Calculated properties

Q: What does an estimate of Ce³⁺'s light (r2SCAN+U ΔSCF and a learned potential's force constants) give for CaGd2Al4SiO12 (I41/acd)?
A: The estimated Stokes shift of Ce³⁺ is 0.29 eV and the estimated width of each of Ce³⁺'s two emission bands at 300 K is 233 meV.

Q: What does an estimate of Ce³⁺'s light (PBEsol ΔSCF and a learned potential's force constants) give for monoclinic YKSiS4 (#4)?
A: The estimated Stokes shift of Ce³⁺ is 0.28 eV and the estimated width of each of Ce³⁺'s two emission bands at 300 K is 211 meV.

Q: What does an estimate of Ce³⁺'s light (r2SCAN+U ΔSCF and a learned potential's force constants) give for orthorhombic HfLuBa2HO5 (#28) (remark: in a strongly distorted host)?
A: The estimated Stokes shift of Ce³⁺ is 0.77 eV and the estimated width of each of Ce³⁺'s two emission bands at 300 K is 396 meV.

Q: What does an estimate of Ce³⁺'s light (r2SCAN+U ΔSCF and a learned potential's force constants) give for monoclinic YLaI2Cl4 (#5)?
A: The estimated Stokes shift of Ce³⁺ is 0.13 eV and the estimated width of each of Ce³⁺'s two emission bands at 300 K is 138 meV.

Q: What does an estimate of Ce³⁺'s light (r2SCAN+U ΔSCF and a learned potential's force constants) give for La3GdO4Cl4 (Pmm2)?
A: The estimated Stokes shift of Ce³⁺ is 0.67 eV and the estimated width of each of Ce³⁺'s two emission bands at 300 K is 324 meV.

Task: estimate the an estimate of Ce³⁺'s light (r2SCAN+U ΔSCF and a learned potential's force constants) result for orthorhombic HfGd2Na2Si3O12 (#73) (site: Gd1).
Answer: estimated Stokes shift of Ce³⁺ 0.27 eV and estimated width of each of Ce³⁺'s two emission bands at 300 K 216 meV

Q: What does an estimate of Ce³⁺'s light (PBEsol ΔSCF and a learned potential's force constants) give for cubic Sr4LiB3N6 (#229)?
A: The estimated Stokes shift of Ce³⁺ is 0.26 eV and the estimated width of each of Ce³⁺'s two emission bands at 300 K is 214 meV.

Q: What does an estimate of Ce³⁺'s light (PBEsol ΔSCF and a learned potential's force constants) give for monoclinic CaLiNaI4 (#10)?
A: The estimated Stokes shift of Ce³⁺ is 0.20 eV and the estimated width of each of Ce³⁺'s two emission bands at 300 K is 173 meV.

Q: What does an estimate of Ce³⁺'s light (r2SCAN+U ΔSCF and a learned potential's force constants) give for orthorhombic CaSrBN2Cl (#62)?
A: The estimated Stokes shift of Ce³⁺ is 0.28 eV and the estimated width of each of Ce³⁺'s two emission bands at 300 K is 213 meV.

Task: estimate the an estimate of Ce³⁺'s light (PBEsol ΔSCF and a learned potential's force constants) result for tetragonal calcium magnesium dicarbonate (CaMg(CO3)2) (#118).
Answer: estimated Stokes shift of Ce³⁺ 0.17 eV and estimated width of each of Ce³⁺'s two emission bands at 300 K 184 meV

Q: What does an estimate of Ce³⁺'s light (PBEsol ΔSCF and a learned potential's force constants) give for tetragonal La3Si6N11 (#100)?
A: The estimated Stokes shift of Ce³⁺ is 0.36 eV and the estimated width of each of Ce³⁺'s two emission bands at 300 K is 257 meV.

Q: What does an estimate of Ce³⁺'s light (PBEsol ΔSCF and a learned potential's force constants) give for monoclinic YRbSiS4 (#4)?
A: The estimated Stokes shift of Ce³⁺ is 0.29 eV and the estimated width of each of Ce³⁺'s two emission bands at 300 K is 212 meV.